Computed values

Task: estimate the HSE06 result for Co6SnTeSe (I4mm) (ferromagnetically ordered).
Answer: calculated bandgap energy 0.00 eV

Task: estimate the PET-MAD-S 1.6 (machine-learned potential) result for Pb2Zn2S3Te (Amm2).
Answer: mean atomic volume 27.7 Å³ per atom

Task: estimate the r2SCAN result for CoGe4 (P3121).
Answer: ΔE_f 0.09 eV atom⁻¹

Q: What does HSE06 give for Ni2Ag6In (Immm)?
A: The calculated bandgap energy is 0.00 eV.

Task: estimate the PBEsol result for Sr3Ag2Zn2Sb4 (P-3m1).
Answer: electronic density of states near the Fermi level (within about 0.4 eV) 0.113 states/eV per atom, polycrystalline shear modulus in the Voigt-Reuss-Hill approximation 22.74 GPa, Young's modulus (Voigt–Reuss–Hill average) 58.92 GPa, elastic modulus C11 102.4 GPa, elastic modulus C12 42.42 GPa and elastic modulus C13 26.91 GPa

Q: What does WC give for CrCd3 (Pm-3m) (remark: not the ground state)?
A: The ΔE_f is 0.21 eV atom⁻¹.

Task: estimate the r2SCAN result for LaZnAlGaPb (P4mm) (in the unit cell of LaZnAlGaGe).
Answer: average nearest-neighbor distance 2.617 Å and mean Pb-site bond distance (CN = 5) 2.705 Å

Task: estimate the rMS-RPBEl result for Fe4N3 (I4/mmm) (antiferromagnetic order between adjacent (100) planes).
Answer: magnetization M 0.00 μB/atom

Q: What does r2SCAN give for La2Cr2CSi2 (I4/mmm)?
A: The mean atomic volume is 18.8 Å³ per atom.

Q: What does r2SCAN give for TaNb3Co2Si4 (Cm)?
A: The mean atomic volume is 14.0 Å³ per atom.

Q: What does rMS-RPBEl give for FeSnPb (Ima2) (antiferromagnetic order between adjacent (001) planes) (remark: doubtful: it includes the strain energy of another functional's geometry)?
A: The energy difference E − E(FM start) is -9.25 meV per Fe atom.

Q: What does WC give for NaF5 (I41/amd) (pressurized to 20 GPa)?
A: The calculated minimum vertical band gap is 0.986 eV.

Q: What does PET-OMat-S (machine-learned potential) give for InGaSe2 (Fd-3m)?
A: The polycrystalline shear modulus in the Voigt-Reuss-Hill approximation is 20.20 GPa, the Young's modulus (Voigt–Reuss–Hill average) is 51.66 GPa, the highest Gamma-point phonon wavenumber of the calculated cell is 151.8 cm^-1, the ΔE vs. P4/mmm order is -23.68 meV/atom, the ν_H is 0.278 and the aggregate compressional wave velocity V_P is 3.349 km/s.

Task: estimate the MACE-MPA-0 (machine-learned potential) result for VTa2TiN4 (P3m1) (remark: without LO-TO splitting).
Answer: highest optical phonon frequency at Γ 515 cm^-1

Q: What does mBJ give for Si3H12AlN (R3m)?
A: The electron band mass is 1.34 m_e.

Q: What does r2SCAN give for Mo4GaGeC2 (P-6m2)?
A: The mean atomic volume is 13.3 Å³ per atom.

Task: estimate the rev-vdW-DF2 result for MoS2 (Pa-3) (pressurized to 2 GPa) (remark: doubtful).
Answer: spin polarization ratio near the Fermi energy 6.89 %

Task: estimate the HSE06 result for Sn2GeTeSe3 (P1).
Answer: calculated bandgap energy 0.00 eV

Q: What does HSE06 give for InN ([11-20]–[1-100] shear strain: +3%)?
A: The calculated minimum vertical band gap is 0.666 eV, the elastic strain energy is 2.670 meV/atom and the shear component of the stress tensor is 1.878 GPa.
In the lab, unstrained InN (P63mc) shows a band gap of 0.7 eV (300 K, direct).

Task: estimate the PBEsol result for Zr7C3N4 (R-3m).
Answer: electronic density of states near the Fermi level (within about 0.4 eV) 0.268 states/eV per atom

Q: What does MS2 give for Y2GaAlN4 (C2/m) (under uniaxial strain of +0.5% in the [010] direction)?
A: The calculated bandgap energy is 1.35 eV.

Task: estimate the LDA result for Y2MnCo3 (R-3m).
Answer: mean atomic volume 14.2 Å³ per atom

Task: estimate the HSE06 result for LaNa2BiS4 (P-1) (under uniaxial strain of -1% in the [001] direction).
Answer: calculated bandgap energy 3.12 eV

Task: estimate the PBEsol result for W2MoO6 (P-31m).
Answer: mean atomic volume 10.8 Å³ per atom

Q: What does PBEsol give for InNbBr5 (Imma)?
A: The ΔE_f is -0.86 eV atom⁻¹.

Task: estimate the PBEsol result for Zr3MoC4 (I4/mmm).
Answer: elastic modulus C33 555.2 GPa, elastic modulus C44 159.3 GPa, ν_H 0.216, aggregate compressional wave velocity V_P 8.370 km/s, speed of sound (shear waves, polycrystal) 5.035 km/s and θ_D from elastic constants 725.1 K

Task: estimate the PBEsol result for FeCoPdMn (I-4m2).
Answer: electronic density of states near the Fermi level (within about 0.2 eV) 0.995 states/eV per atom, average electron speed at the Fermi level 2.321 10⁵ m/s, spin polarization ratio near the Fermi energy -52.90 % and maximum spin magnetic moment on a single atom 3.006 μ_B

Q: What does MACE-MPA-0 (machine-learned potential) give for Hf2Nb2CN (P3m1) (remark: without LO-TO splitting)?
A: The highest optical phonon frequency at Γ is 543 cm^-1.

Task: estimate the PET-OMat-S (machine-learned potential) result for TlSbTe2 (R-3m).
Answer: mean atomic volume 35.0 Å³ per atom
Measurements on it find a volume of 32.93 Å³/atom (diffraction).

Q: What does MACE-MPA-0 (machine-learned potential) give for Sc3Ir2Hg3 (P-62m)?
A: The polycrystalline shear modulus in the Voigt-Reuss-Hill approximation is 37.32 GPa, the Young's modulus (Voigt–Reuss–Hill average) is 98.52 GPa, the elastic modulus C11 is 160.3 GPa, the elastic modulus C12 is 80.17 GPa, the elastic modulus C13 is 62.07 GPa and the elastic modulus C33 is 111.8 GPa.

Task: estimate the HSE12 result for Y2Sc3GaN6 (P4mm) (pressurized to 5 GPa).
Answer: calculated minimum vertical band gap 1.539 eV

Q: What does HSE06 give for In3AlP2Sb2 (P-4m2)?
A: The ΔE_f is -0.29 eV atom⁻¹.